Computed values

According to DFT (PBE), L12 NbZn3 (Pm-3m) has a density of states N(E) averaged over approximately E_F ± 0.2 eV of 0.357 states/eV per atom, an average Fermi velocity of 5.382 10⁵ m/s, a G_VRH of 73.73 GPa, a VRH-averaged elastic modulus E of 185.4 GPa, an elastic stiffness constant C11 of 199.1 GPa and an elastic stiffness constant C12 of 91.34 GPa.
According to DFT (PBEsol), rock-salt SrSe (Fm-3m) has a volume of 29.7 Å^3/atom. As measured, SrSe (Fm-3m) has a volume of 30.23 Å³/atom (diffraction).
At the SevenNet-0 (machine-learned potential) level, Ta5P6 (P63/mcm) (remark: without LO-TO splitting) shows an ω_max(Γ) of 352 cm-1.
At the PBE+D3(BJ) level, HfSSe (P3m1) (biaxially strained by +1% in the (0001) plane) shows an energy relative to the unstrained structure of 2.056 meV/atom and an average in-plane stress (tensile positive) of 1.492 GPa.
At the vdW-DF level, W3Ta3PtAg (Pmmm) (biaxially strained by -2.25% in the (001) plane) shows a density of states N(E) averaged over approximately E_F ± 0.2 eV of 0.846 states/eV per atom.
According to DFT-LDA, Hg2STe (Pmmn) has a volume of 23.1 Å^3/atom.
At the HSE06@PBE level, ordered Si0.5Ge0.5 (C2/m) shows a calculated E_g (direct) of 1.442 eV.
According to DFT (PBE), InGa6AlN8 (P-42m) has a calculated E_g (direct) of 1.402 eV.
At the DFT (PBE) level, rock-salt ZrC (Fm-3m) shows a volume of 13.0 Å^3/atom. As measured, ZrC (Fm-3m) has a volume of 12.98 Å³/atom (298 K, diffraction).
According to DFT-LDA, NaY2FeO6 (R-3) has an electron effective mass m* of 1.36 m_e.
At the MACE-MPA-0 (machine-learned potential) level, Pt3CoGeSi3 (Pm) shows a G_VRH of 70.36 GPa and a VRH-averaged elastic modulus E of 187.3 GPa.
At the BLYP+D3 level, ordered CaBr0.5I1.5 (P3m1) shows an electron effective mass m* of 0.81 m_e.
According to DFT-LDA, orthorhombic tungsten semicarbide (+1.6% [001] uniaxial strain) has a density of states N(E) averaged over approximately E_F ± 0.4 eV of 0.471 states/eV per atom.
According to DFT (PBE), ordered MgTe0.5S0.5 (P-4m2) has a volume of 28.4 Å^3/atom.
At the PET-OMat-S (machine-learned potential) level, TiWO5 (Amm2) shows a volume of 13.4 Å^3/atom.
At the DFT-LDA level, a free-standing 2D crystal of CoC2N2S2 shows a maximum site-projected spin moment of 0.701 μB.